| Formula | Space group | Case | Theory | Remark | Result | measured |
|---|---|---|---|---|---|---|
| AlGa2ScN4 | P-42m | - | DFT (PBEsol) | - | static dielectric constant 11 | - |
| CuNiTe | F-43m | -3% (001) biaxial strain | HISS+SOC | without LO-TO splitting | highest zone-center phonon 234 cm⁻¹ | - |
| In4AgNi | P4/mmm | - | r2SCAN meta-GGA | - | lowest optical phonon at the zone centre (negative if imaginary) 71.33 cm⁻¹ | - |
| In6Pt | P4/mmm | - | r2SCAN meta-GGA | doubtful | density of states within about 0.2 eV of the Fermi level 0.447 states/eV per atom | - |
| In3Te4 | R-3m | -1% (0001) biaxial strain | HSE06+D3(BJ) | - | density of states within about 0.2 eV of the Fermi level 0.175 states/eV per atom; energy relative to the unstrained cell 1.780 meV/atom; mean in-plane stress, positive in tension -0.986 GPa | - |
| AlAgRbF6 | C2 | - | r2SCAN meta-GGA | doubtful: the average over energy may be far from the value at the Fermi level itself, and can even change the other way | density of states within about 0.2 eV of the Fermi level 0.625 states/eV per atom | - |
| Ta2Se | P4/nmm | under uniaxial strain of +2.4% in the [100] direction | HSE06+D3(BJ) | - | volume 17 Å³ per atom | unstrained Ta2Se (P4/nmm): volume = 18.67 Å³/atom (diffraction) |
| Ge2SnTe3S | Cm | - | DFT-LDA | - | density of states within about 0.4 eV of the Fermi level 0.379 states/eV per atom | - |
| ZnLuPO | R-3m | - | r2SCAN+D3(BJ) | - | formation energy -2.1 eV per atom | - |
| Mo5Ta | Cmmm | - | HSE06 hybrid DFT | doubtful: it includes the strain energy of another functional's geometry | formation energy -0.1 eV per atom | - |
| GaInSbAs | Cc | - | r2SCAN meta-GGA | - | highest zone-centre vibration of the computed cell 245.5 cm⁻¹; energy of mixing from InGaAs2 and InGaSb2 in the I-42d structure 14.56 meV/atom | - |
| F | I4/m | - | HISS | - | calculated smallest direct gap 8.190 eV | - |
| MnRh2Al3 | P4/mmm | +0.75% biaxial strain in the (001) plane | PBEsol+DMFT | - | largest lasting moment of a d shell in the paramagnet 2.425 μB; largest instantaneous moment of a d shell 2.874 μB | - |
| corundum-type V2O3 | R-3c | - | DFT-LDA | - | density of states within about 0.4 eV of the Fermi level 0.858 states/eV per atom; spin polarisation near the Fermi level 41.60 %; largest spin moment on one atom 1.038 μB | ordered moment = 1.2 μB (for V) |
| TiNbMoCu | F-43m | - | optB88-vdW | - | density of states within about 0.2 eV of the Fermi level 0.986 states/eV per atom; mean Fermi velocity 3.408 10⁵ m/s | - |
| ScSbNi2O6 | R3 | -1.5% (11-20) biaxial strain | r2SCAN meta-GGA | not the ground state | volume 11 Å³ per atom | - |
| B2NP | Pmn2_1 | - | GFN1-xTB (tight binding) | - | volume 9 Å³ per atom | - |
| LaN | P63/mmc | - | HSE06 hybrid DFT | doubtful: it includes the strain energy of another functional's geometry | energy relative to the wurtzite structure 280.4 meV/atom | - |
| Ta2TiHfGe2 | I4mm | - | LAK | - | density of states within about 0.4 eV of the Fermi level 0.461 states/eV per atom | - |
| CdNa2Te2 | P3m1 | - | SOGGA | - | formation energy -0.6 eV per atom | - |
| TiMo2Al9 | Fmmm | - | DFT (PBEsol) | - | lowest optical phonon at the zone centre (negative if imaginary) 75.56 cm⁻¹ | - |
| MnGa2Sn6 | P-62m | - | AM05 | not the ground state | magnetic moment 0.2 μB per atom | - |
| In2Al2PAs3 | R3m | +2.25% shear strain between [1-100] and [11-20] | r2SCAN meta-GGA | - | lowest optical phonon at the zone centre (negative if imaginary) 44.57 cm⁻¹ | - |
| TiZnF6 | Fm-3m | - | HSE06 hybrid DFT | - | calculated band gap 6.9 eV | - |